Calculated properties

Na3HoI6 in C2, No. 5 | r²SCAN+rVV10 | volumetric mass density: 4.44 g/cm^3 | energy above the convex hull of competing phases: 10 meV/atom
Y2Nb2C3 in C2/m, No. 12, (31-1) face | RPBE | DFT (RPBE) adsorption energy for O*: -2.552 eV
K3AsSe3 in P213, (111) surface | DFT-r2SCAN | surface energy γ: 0.27 J/m²
Ti8C3N2 in C2/m, interstitial P | DFT-r2SCAN | net spin moment change of the simulation cell after inserting one phosphorus atom: 0.00 Bohr magnetons
AgFeMo2O8 in C2/m, neutral O vacancy | r²SCAN+rVV10 | vacancy-induced change in total magnetic moment: 0.50 Bohr magnetons
rock-salt YTe in Fm-3m, (100) surface | DFT-r2SCAN | workfunction: 3.21 eV
InNbO4 in C2/m, (001) surface | DFT-r2SCAN | surface energy γ: 0.66 J/m²
CdRuTe4 in P2/m, No. 10 | DFT-r2SCAN | volumetric mass density: 7.10 g/cm^3 | energy above the convex hull of competing phases: 215 meV/atom | cohesive energy per atom: 2.91 eV per atom | electronic DOS g(E_F): 0.61 per eV per atom
YB in R-3m, No. 166, (01-18) face | DFT-r2SCAN | surface energy γ: 1.14 J/m²
Ca2Ge3O8 in C2/m, No. 12 | DFT-HSE06 | calculated smallest direct gap: 5.38 eV
Zr2TaGe2 in P4/mbm | DFT-r2SCAN | elongation of the Wulff shape: 1 | flatness of the equilibrium crystal habit: 1.02 | mean surface energy of the equilibrium morphology: 2.023 J/m² | E_form (5 nm NP): -0.497 eV per atom | sphericity Ψ of the equilibrium particle shape: 0.96
HfVO4 in C2/m, No. 12, (010) face | r²SCAN+U | cation-site H2O adsorption energy: -1.10 eV | cation-site NH3 adsorption energy: -1.21 eV | ΔΔE_ads(H2O − NH3) at a metal/metalloid ion site: 0.11 eV
HfAgGa in P-6m2, No. 187 | DFT-r2SCAN | bulk elastic modulus: 129 GPa
C3H3O3N7 in P-1, (010) surface | r²SCAN+rVV10 | surface energy γ: 0.12 J/m²
ordered Mg0.75Zn0.25Te in Pmn2_1, No. 31, (210) face | r²SCAN+rVV10 | surface energy γ: 0.41 J/m²
MgTiN2 in R-3m | PBEsol, of the electrons alone, at long wavelengths | refractive index: 3.408 | Δn: 0.882
LaPt4B in P6/mmm, (10-11) surface | DFT-r2SCAN | surface energy γ: 1.47 J/m²
NiGe53 in F-43m, No. 216 | DFT-r2SCAN | bulk elastic modulus: 71 GPa
Bi2NiO6 in P42/mnm | DFT-r2SCAN | formation enthalpy: -0.98 eV per atom
YIn3S6 in R3, No. 146 | DFT-r2SCAN | bulk elastic modulus: 80 GPa
UReB4 in Pbam, No. 55, (081) face | r²SCAN+rVV10 | surface energy γ: 3.14 J/m²
Sr13Ir2 in P-1, No. 2 | DFT-r2SCAN | volume per atom: 49.0 A^3/atom
Sr2GaSbO6 in I4/m | DFT-HSE06 | calculated smallest direct gap: 3.24 eV | calculated band gap including spin-orbit coupling: 3.23 eV [experiment: band gap = 3.52 eV (powder, 295 K, diffuse reflectance)]
Ba16Zr12Ti3SiO48 in I4mm, No. 107 | r²SCANh | formation enthalpy: -3.53 eV per atom
Y2CuSb4 in C2/m, No. 12 | r²SCAN+rVV10 | volume per atom: 24.7 A^3/atom
CaCu5 in P6/mmm, No. 191 | DFT-r2SCAN | elongation of the Wulff shape: 1.13 | flatness of the equilibrium crystal habit: 1 | fractional area of the dominant set of symmetry-equivalent faces on the Wulff polyhedron: 35 % | mean surface energy of the equilibrium morphology: 1.33 J/m² | E_form (5 nm NP): 0.037 eV per atom | sphericity Ψ of the equilibrium particle shape: 0.96
Sb3AsSe6 in R3, No. 146, (10-11) face | DFT-r2SCAN | surface energy γ: 0.25 J/m²
RbNbSBr4 in C2, (310) surface | DFT-r2SCAN | surface energy γ: 0.11 J/m²
Co3Ni4 in I4/mmm | DFT-r2SCAN | volume per atom: 10.6 A^3/atom
TlHg4Se5 in R3m, No. 160 | DFT-r2SCAN | formation enthalpy: -0.23 eV per atom
Cu2GeTeSe2 in Imm2, (010) surface | DFT-r2SCAN | molecular CO2 adsorption energy (DFT, r2SCAN): -0.15 eV
CrFe2AlB4 in Pmmm, No. 47 | DFT-r2SCAN | volumetric mass density: 5.69 g/cm^3 | energy above the convex hull of competing phases: 27 meV/atom | cohesive energy per atom: 5.45 eV per atom | electronic DOS g(E_F): 0.32 per eV per atom